## Cd5Pb2S6Se (space group R3m)
PBEsol results
average volume per atom: 27.6 Å^3/atom

## Cd₃NbAu₄ (space group P4/mmm, tetragonal)
HSE06 results
average volume per atom: 18.5 Å^3/atom

## Zn₃STe₂ (space group C222, orthorhombic), P2 configuration
r2SCAN results
average volume per atom: 23.1 Å^3/atom

## NaSr₂Fe₂N₃ (space group C2/c, monoclinic), -1.5% uniaxial strain parallel to [100]
PBEsol results
average volume per atom: 15.5 Å^3/atom

## ordered Ga₀.₆Al₀.₄As (space group I-4m2, tetragonal)
GFN1-xTB (tight binding) results
average volume per atom: 23.1 Å^3/atom

## WMoRuCo5 (space group C2)
PET-OMat-S (machine-learned potential) results
average volume per atom: 12.0 Å^3/atom

## NbPtAg3Pd (space group Pm), Amm2 order
r2SCAN results
average volume per atom: 16.5 Å^3/atom

## Cu2GeSe3 (space group Cc), +1% uniaxial strain along [100]
PBEsol results
average volume per atom: 21.4 Å^3/atom
expt.: unstrained Cu2GeSe3 (Cc): volume 21.48 Å³/atom (293 K, diffraction)

## ScSb₃Se₆ (space group R-3m, rhombohedral), -1% (0001) biaxial strain
rev-vdW-DF2 results
average volume per atom: 26.2 Å^3/atom

## KLiInAs (space group R3m, rhombohedral)
mBEEF results
average volume per atom: 27.9 Å^3/atom

## bismuth disulfide (BiS₂) (space group C2/m, monoclinic)
rev-vdW-DF2 results
average volume per atom: 26.6 Å^3/atom

## C₄H₆I₂N₂Zn (space group Cmcm, orthorhombic), under 2 GPa pressure
HSE06+D3 results
average volume per atom: 15.0 Å^3/atom
expt.: C4H6I2N2Zn (Cmcm) at ambient pressure: volume 17.37 Å³/atom (220 K, diffraction)